Simulation summary

* Nb4CoP in P4/mcc: r²SCAN pressure derivative of the highest mode frequency 3.6 cm-1/GPa, Grüneisen parameter of the highest-frequency mode 2.10, lowest mode gamma of vibrations at 50 cm-1 or higher 0.9, bulk modulus B 204 GPa
* AuAl in Pnma: r²SCAN pressure derivative of the highest mode frequency 4.2 cm-1/GPa, Grüneisen parameter of the highest-frequency mode 1.52, lowest mode gamma of vibrations at 50 cm-1 or higher 0.4, bulk modulus B 119 GPa
* SrFe$_{2}$OS$_{2}$ in Pmmn: r²SCAN pressure derivative of the highest mode frequency 6.9 cm-1/GPa, Grüneisen parameter of the highest-frequency mode 0.64, lowest mode gamma of vibrations at 50 cm-1 or higher 0.5, bulk modulus B 60 GPa
* Sr2V2O7 in C2/m: r²SCAN pressure derivative of the highest mode frequency 5.1 cm-1/GPa, Grüneisen parameter of the highest-frequency mode 0.34, lowest mode gamma of vibrations at 50 cm-1 or higher -2.9, bulk modulus B 61 GPa
* NiPt$_{3}$Si$_{4}$ in P2$_{1}$/m: r²SCAN pressure derivative of the highest mode frequency 3.1 cm-1/GPa, Grüneisen parameter of the highest-frequency mode 1.34, lowest mode gamma of vibrations at 50 cm-1 or higher 1.25, bulk modulus B 188 GPa
* BaGa$_{2}$H$_{2}$ in P-3m1: r²SCAN pressure derivative of the highest mode frequency 12.7 cm-1/GPa, Grüneisen parameter of the highest-frequency mode 0.38, lowest mode gamma of vibrations at 50 cm-1 or higher 0.37, bulk modulus B 45 GPa
* CrB-type NbB in Cmcm: r²SCAN pressure derivative of the highest mode frequency 3.9 cm-1/GPa, Grüneisen parameter of the highest-frequency mode 1.77, lowest mode gamma of vibrations at 50 cm-1 or higher 1.33, bulk modulus B 272 GPa
* Mg2SeS in R-3m: r²SCAN pressure derivative of the highest mode frequency 4.5 cm-1/GPa, Grüneisen parameter of the highest-frequency mode 0.93, lowest mode gamma of vibrations at 50 cm-1 or higher 0.93, bulk modulus B 72 GPa
* Se2O5 in P21/c: r²SCAN+rVV10 pressure derivative of the highest mode frequency -3.4 cm-1/GPa, Grüneisen parameter of the highest-frequency mode -0.07, lowest mode gamma of vibrations at 50 cm-1 or higher -0.21, bulk modulus B 21 GPa
* ordered Mg$_{0.25}$Hg$_{0.5}$Cd$_{0.25}$Te in I-42m: r²SCAN+rVV10 pressure derivative of the highest mode frequency 10.4 cm-1/GPa, Grüneisen parameter of the highest-frequency mode 1.75, lowest mode gamma of vibrations at 50 cm-1 or higher -1.4, bulk modulus B 42 GPa
* L21 Au$_{2}$ZrIn: r²SCAN pressure derivative of the highest mode frequency 2.8 cm-1/GPa, Grüneisen parameter of the highest-frequency mode 2.90, lowest mode gamma of vibrations at 50 cm-1 or higher 2.6, bulk modulus B 138 GPa
* beta-CdP$_{2}$: r²SCAN pressure derivative of the highest mode frequency 6.3 cm-1/GPa, Grüneisen parameter of the highest-frequency mode 0.84, lowest mode gamma of vibrations at 50 cm-1 or higher -0.8, bulk modulus B 62 GPa
* Ca2Ru2O7 in Fd-3m: r²SCAN pressure derivative of the highest mode frequency 6.4 cm-1/GPa, Grüneisen parameter of the highest-frequency mode 1.41, lowest mode gamma of vibrations at 50 cm-1 or higher 0.28, bulk modulus B 168 GPa
* MnCu$_{3}$ in Pm-3m: r²SCAN pressure derivative of the highest mode frequency 3.8 cm-1/GPa, Grüneisen parameter of the highest-frequency mode 2.03, lowest mode gamma of vibrations at 50 cm-1 or higher 1.88, bulk modulus B 136 GPa
* tetragonal Rh$_{2}$CoSb: r²SCAN pressure derivative of the highest mode frequency 3.0 cm-1/GPa, Grüneisen parameter of the highest-frequency mode 2.73, lowest mode gamma of vibrations at 50 cm-1 or higher 2.2, bulk modulus B 201 GPa
* ScRh$_{3}$ in Pm-3m: r²SCAN pressure derivative of the highest mode frequency 2.8 cm-1/GPa, Grüneisen parameter of the highest-frequency mode 2.36, lowest mode gamma of vibrations at 50 cm-1 or higher 1.9, bulk modulus B 204 GPa
* 2H-NbS2 in P63/mmc: r²SCAN+rVV10 pressure derivative of the highest mode frequency 5.7 cm-1/GPa, Grüneisen parameter of the highest-frequency mode 0.52, lowest mode gamma of vibrations at 50 cm-1 or higher 0.11, bulk modulus B 37 GPa; vs lab value: NbS2 (3-layer polytype, R3m): bulk modulus 57 GPa (powder X-ray diffraction in a diamond anvil cell to 14 GPa)
* PdGa$_{5}$ in I4/mcm: r²SCAN pressure derivative of the highest mode frequency 4.4 cm-1/GPa, Grüneisen parameter of the highest-frequency mode 1.39, lowest mode gamma of vibrations at 50 cm-1 or higher -0.1, bulk modulus B 83 GPa
* PbNiF6 in R-3: r²SCAN+U pressure derivative of the highest mode frequency 1.7 cm-1/GPa, Grüneisen parameter of the highest-frequency mode 0.09, lowest mode gamma of vibrations at 50 cm-1 or higher -0.6, bulk modulus B 29 GPa
* TaVO$_{5}$ in Pnma: r²SCAN pressure derivative of the highest mode frequency 9.3 cm-1/GPa, Grüneisen parameter of the highest-frequency mode 1.08, bulk modulus B 124 GPa
* Heusler Ni$_{2}$MnIn: r²SCAN pressure derivative of the highest mode frequency 3.2 cm-1/GPa, Grüneisen parameter of the highest-frequency mode 1.95, lowest mode gamma of vibrations at 50 cm-1 or higher 1.77, bulk modulus B 139 GPa
* Y$_{2}$Fe$_{2}$Si$_{2}$C in C2/m: r²SCAN pressure derivative of the highest mode frequency 5.1 cm-1/GPa, Grüneisen parameter of the highest-frequency mode 0.66, lowest mode gamma of vibrations at 50 cm-1 or higher 0.66, bulk modulus B 107 GPa
* LaPt in Cmcm: r²SCAN pressure derivative of the highest mode frequency 2.5 cm-1/GPa, Grüneisen parameter of the highest-frequency mode 1.70, lowest mode gamma of vibrations at 50 cm-1 or higher 0.8, bulk modulus B 89 GPa
* Ba2MgAsP in Cmc21: r²SCAN+rVV10 pressure derivative of the highest mode frequency 9.6 cm-1/GPa, Grüneisen parameter of the highest-frequency mode 1.37, lowest mode gamma of vibrations at 50 cm-1 or higher 0.1, bulk modulus B 40 GPa